{"formula": "MoSe2", "sg": "R-3m", "xc": "GFN1-xTB (tight binding)", "remark": "doubtful: it relaxed to a cell whose proportions differ from the given one's by over 8%", "density of states within about 0.2 eV of the Fermi level [states/eV per atom]": 0.632, "mean Fermi velocity [10⁵ m/s]": 2.883}
{"formula": "monoclinic InHf2N2", "sg": "P2/m, #10", "xc": "optB86b-vdW", "remark": "doubtful: it includes the strain energy of another functional's geometry", "energy of mixing from In3N2 and Hf3N2 in the R-3m structure [meV/atom]": -167.5}
{"formula": "Zn3Al", "sg": "P-6m2", "xc": "MACE-MPA-0 (machine-learned potential)", "remark": "without LO-TO splitting", "highest zone-center phonon [cm-1]": 153}
{"formula": "trigonal HgCd2Se2Te", "sg": "P3m1, #156", "xc": "PET-MAD-S 1.6 (machine-learned potential)", "remark": "without LO-TO splitting", "highest zone-center phonon [cm-1]": 177}
{"formula": "orthorhombic CdMg7O8", "sg": "Cmmm, #65", "case": "using the Mg7ZnO8 cell parameters", "xc": "EV93", "computed band gap [eV]": 3.33}
{"formula": "trigonal Zr3S2Se2Te2", "sg": "P3m1, #156", "xc": "DFT (LDA)", "density of states within about 0.2 eV of the Fermi level [states/eV per atom]": 0.259}
{"formula": "Pt3In", "sg": "R-3m", "xc": "MS-PBEl", "density of states within about 0.4 eV of the Fermi level [states/eV per atom]": 0.638}
{"formula": "tetragonal Ag2Ba2SeTeF2", "sg": "P4mm, #99", "case": "biaxially strained by +1.5% in the (100) plane", "xc": "DFT-PBEsol", "lowest optical phonon at the zone centre (negative if imaginary) [cm⁻¹]": 41.27}
{"formula": "rhombohedral ScY3O6", "sg": "R-3, #148", "case": "ε_[11-20] = +2%, uniaxial", "xc": "MACE-MPA-0 (machine-learned potential)", "energy relative to the unstrained cell [meV/atom]": 3.063, "uniaxial stress, positive in tension [GPa]": 3.402}
{"formula": "Ca3Te2Se", "sg": "Immm", "xc": "DFT-HSE06", "volume [Å³/atom]": 30.4}
{"formula": "Mg3ZnO4", "sg": "C2/m", "case": "+1.5% biaxial strain in the (100) plane", "xc": "DFT-PBEsol", "volume [Å³/atom]": 9.6}
{"formula": "rhombohedral BiInS2", "sg": "R3m, #160", "xc": "DFT-PBEsol", "formation energy [eV/atom]": -0.34}
{"formula": "orthorhombic Zn4MgSe4Te", "sg": "Imm2, #44", "xc": "PET-MAD-S 1.6 (machine-learned potential)", "remark": "without LO-TO splitting", "highest zone-center phonon [cm-1]": 329}
{"formula": "rhombohedral GaNiMgSr", "sg": "R3m, #160", "xc": "DFT-PBEsol", "density of states within about 0.2 eV of the Fermi level [states/eV per atom]": 0.584, "mean Fermi velocity [10⁵ m/s]": 4.894, "shear modulus (Hill average) [GPa]": 23.34, "Young's modulus (Hill average) [GPa]": 59.38, "elastic constant C11 [GPa]": 106.9, "elastic constant C12 [GPa]": 38.17}
{"formula": "monoclinic Pd3CoFe2", "sg": "P2/m, #10", "xc": "DFT-HSE06", "magnetic moment [μB/atom]": 1.68}
{"formula": "tetragonal Al2ZnLaSi", "sg": "I4mm, #107", "xc": "DFT-PBEsol", "resistivity at 300 K [μΩ cm]": 20.5}
{"formula": "triclinic NbTa3N4O4", "sg": "P1, #1", "xc": "WC", "volume [Å³/atom]": 10.6}
{"formula": "trigonal LaAl2SiSn", "sg": "P3m1, #156", "xc": "DFT (LDA)", "density of states within about 0.2 eV of the Fermi level [states/eV per atom]": 0.399}
{"formula": "trigonal AlB2As3", "sg": "P3m1, #156", "xc": "DFT-r2SCAN", "lowest optical phonon at the zone centre (negative if imaginary) [cm⁻¹]": 83.33, "mean lattice thermal conductivity at 300 K [W/(m K)]": 91.55, "lattice thermal conductivity across the c axis at 300 K [W/(m K)]": 109.0, "lattice thermal conductivity along the c axis at 300 K [W/(m K)]": 56.63, "mean lattice thermal conductivity at 300 K with a single isotope of each element [W/(m K)]": 93.18}
{"formula": "Ruddlesden-Popper Zn2K3F7", "xc": "DFT-HSE06", "computed smallest direct gap [eV]": 7.988}
{"formula": "cubic GaCu3", "sg": "Fm-3m, #225", "xc": "DFT-r2SCAN", "formation energy [eV/atom]": -0.09}
{"formula": "LiFeSn2O6", "sg": "R3", "xc": "DFT-PBEsol", "remark": "not the ground state", "elastic constant C33 [GPa]": 206.1, "elastic constant C44 [GPa]": 48.20, "largest spin moment on one atom [μB]": 3.883, "Poisson's ratio (Hill average)": 0.305, "longitudinal speed of sound in a polycrystal [km/s]": 6.073, "transverse speed of sound in a polycrystal [km/s]": 3.218}
{"formula": "monoclinic PbGa2HgBr4", "sg": "C2/m, #12", "xc": "evGW0@r2SCAN", "computed smallest direct gap [eV]": 3.039}
{"formula": "orthorhombic SiC", "sg": "Imm2, #44", "case": "P = 8 GPa", "xc": "DFT-PBEsol", "remark": "without LO-TO splitting", "highest zone-center phonon [cm-1]": 971, "measured": "SiC (3-layer polytype, F-43m) at ambient pressure: highest zone-centre phonon = 795 cm⁻¹ (Raman)"}